DFT results

formula  symmetry  system  functional  result  lab value
NbZr3O8  R-3m, rhombohedral  -  SevenNet-0 (machine-learned potential)  elastic stiffness constant C44 120.5 GPa; isotropic Poisson ratio (VRH) 0.322; polycrystalline longitudinal sound velocity 7.401 km/s; polycrystalline shear wave velocity 3.791 km/s; Debye temperature Θ_D from the average sound velocity 565.1 K  -
MoSiC2  P6_3mc, hexagonal  -  PET-OMat-S (machine-learned potential)  elastic stiffness constant C44 56.24 GPa; isotropic Poisson ratio (VRH) 0.334; polycrystalline longitudinal sound velocity 7.505 km/s; polycrystalline shear wave velocity 3.744 km/s; Debye temperature Θ_D from the average sound velocity 552.2 K  -
Ta4Nb3C7  R-3m, rhombohedral  -  PET-MAD-S 1.6 (machine-learned potential)  elastic stiffness constant C44 191.3 GPa  -
Y6MoO12  R-3  -  MACE-MPA-0 (machine-learned potential)  elastic stiffness constant C44 67.14 GPa; isotropic Poisson ratio (VRH) 0.306; polycrystalline longitudinal sound velocity 6.486 km/s; polycrystalline shear wave velocity 3.426 km/s; Debye temperature Θ_D from the average sound velocity 473.6 K  -
rhombohedral Sb2Se3  R-3m  -  LDA  elastic stiffness constant C44 47.17 GPa  -
ordered InTe0.5Se0.5  R3m, rhombohedral  -  PET-MAD-S 1.6+D3(BJ) (machine-learned potential)  elastic stiffness constant C44 9.34 GPa  -
IrPt3Si4  I4mm, tetragonal  -  MACE-MPA-0 (machine-learned potential)  elastic stiffness constant C44 74.72 GPa; isotropic Poisson ratio (VRH) 0.344; polycrystalline longitudinal sound velocity 4.720 km/s; polycrystalline shear wave velocity 2.303 km/s; Debye temperature Θ_D from the average sound velocity 317.1 K  -
In2AlP3  I-4m2, tetragonal  -  MACE-MPA-0 (machine-learned potential)  elastic stiffness constant C44 47.45 GPa  -
rock-salt ZrN  Fm-3m, cubic  -  TPSS  elastic stiffness constant C44 114.8 GPa; isotropic Poisson ratio (VRH) 0.256; polycrystalline longitudinal sound velocity 7.977 km/s; polycrystalline shear wave velocity 4.568 km/s; Debye temperature Θ_D from the average sound velocity 658.1 K  C44 138 GPa (295 K, neutron scattering), Poisson's ratio 0.22 (sound velocity), Debye temperature 515 K (calorimetric)
MnFePd3Ni3  P4mm, tetragonal  -  MACE-MPA-0 (machine-learned potential)  elastic stiffness constant C44 105.9 GPa  -
AgCuAu  I4mm, tetragonal  -  PET-OMAD-S (machine-learned potential)  elastic stiffness constant C44 53.53 GPa; isotropic Poisson ratio (VRH) 0.372; polycrystalline longitudinal sound velocity 3.754 km/s; polycrystalline shear wave velocity 1.697 km/s; Debye temperature Θ_D from the average sound velocity 231.0 K  -
ordered Cd0.5Hg0.5S  P3m1, trigonal  in the unit cell of CdHgSe2  PET-OMat-S+D3(BJ) (machine-learned potential)  elastic stiffness constant C44 15.13 GPa; isotropic Poisson ratio (VRH) 0.251; polycrystalline longitudinal sound velocity 3.095 km/s; polycrystalline shear wave velocity 1.785 km/s; Debye temperature Θ_D from the average sound velocity 191.8 K  -